DFT results

formula	symmetry	case	theory	remark	result	experiment
rhombohedral Ti₂AlN	R3m, no. 160	-	r²SCAN	-	density of states within about 0.2 eV of the Fermi level 0.442 states/eV per atom; mean Fermi velocity 3.816 10⁵ m/s; Drude plasma energy (mean over directions) 3.879 eV; Drude plasma energy (in the basal plane) 4.270 eV; Drude plasma energy (along c) 2.946 eV; resistivity times mean free path, ρλ (mean over directions) 14.19 10⁻¹⁶ Ω m²	-
tetragonal BaBiO₂I	I4mm, no. 107	+4.5% shear strain between [100] and [001]	GGA-PBEsol	-	lowest optical phonon at the zone centre (negative if imaginary) 52.50 cm⁻¹; mean electronic relative permittivity 5.880; long-wavelength refractive index (mean over directions) 2.425	-
monoclinic BaZnCd	C2/m, no. 12	-	r2SCAN+SOC	-	formation energy -0.28 eV per atom	-
Sr6Bi3IBr2	C2/m	+4.5% biaxial strain in the (001) plane	MACE-MPA-0 (machine-learned potential)	-	energy relative to the unstrained cell 20.66 meV/atom; mean in-plane stress, positive in tension 1.727 GPa	-
trigonal BaTa₂F₆	P3̄1m, no. 162	-	TM	doubtful	mean electron effective mass 0.30 electron masses	-
RuPt2	I4/mmm	-	HSE	-	density of states within about 0.2 eV of the Fermi level 1.034 states/eV per atom; mean Fermi velocity 4.751 10⁵ m/s	-
tetragonal MgPtPd₂	P4/mmm, no. 123	-2% biaxial strain in the (001) plane	GGA-PBEsol	-	lowest optical phonon at the zone centre (negative if imaginary) 131.7 cm⁻¹	-
triclinic K₆B₂Sb₂AsP	P1, no. 1	-	SevenNet-l3i5 (machine-learned potential)	-	volume 33.7 Å³ per atom	-
orthorhombic B₄P₂AsSb	Pmm2, no. 25	at 5 GPa	r²SCAN	without LO-TO splitting	highest zone-center phonon frequency 768 cm⁻¹	-
cubic trivanadium silicide	Pm3̄m, no. 221	-	DFT-LDA	-	volume 12.5 Å³ per atom	V3Si (Pm-3n): volume 13.30 Å³/atom (diffraction)
orthorhombic SnGeSeTe	Pmn2₁, no. 31	-	rVV10	-	computed smallest direct gap 0.617 eV	-
cubic MgIrAgAl	F4̄3m, no. 216	-	r²SCAN	-	density of states within about 0.2 eV of the Fermi level 0.333 states/eV per atom; mean Fermi velocity 8.928 10⁵ m/s; Drude plasma energy (mean over directions) 7.136 eV; resistivity times mean free path, ρλ (mean over directions) 9.682 10⁻¹⁶ Ω m²	-
hexagonal TiNb₂N₃	P6₃mc, no. 186	-	WC	doubtful: it includes the strain energy of another functional's geometry	formation energy -1.09 eV per atom	-
rhombohedral Hf₃Te₂Se	R32, no. 155	-	r²SCAN	-	lowest optical phonon at the zone centre (negative if imaginary) 92.99 cm⁻¹	-
monoclinic Fe₂As₂O₇	C2/m, no. 12	-	GGA-PBEsol	doubtful	mean distance to the nearest neighbour 1.796 Å; lattice constant b 8.455 Å	-
hexagonal LiBeBi	P6₃mc, no. 186	-	r²SCAN	-	formation energy -0.14 eV per atom	-
orthorhombic NbMo₂Pt	Ama2, no. 40	-	optB88-vdW	-	density of states within about 0.2 eV of the Fermi level 1.204 states/eV per atom	-
tetragonal BSi₂P	I4̄2d, no. 122	at 6 GPa	GGA-PBEsol	-	volume 14.4 Å³ per atom	-
orthorhombic Bi₄Se₃O₄	Amm2, no. 38	-2.4% biaxial strain in the (010) plane	GGA-PBEsol	-	lowest optical phonon at the zone centre (negative if imaginary) 33.18 cm⁻¹	-
orthorhombic CClN	Pmmn, no. 59	at 6 GPa	HSE06+D3	-	computed band gap 6.30 eV	-
tetragonal Ag₂CuIn	P4/mmm, no. 123	-	GGA-PBEsol	without LO-TO splitting	highest zone-center phonon frequency 177 cm⁻¹	-
orthorhombic V₂W₂CN₃	Pmm2, no. 25	-	GGA-PBEsol	-	bulk modulus 368 GPa	-
HfZr2VN4	P2/m	-	GGA-PBEsol	-	formation energy -1.67 eV per atom	-
monoclinic SnGe₅P₆	Cm, no. 8	at 3 GPa	HSE06+D3(BJ)	-	density of states within about 0.4 eV of the Fermi level 0.054 states/eV per atom	-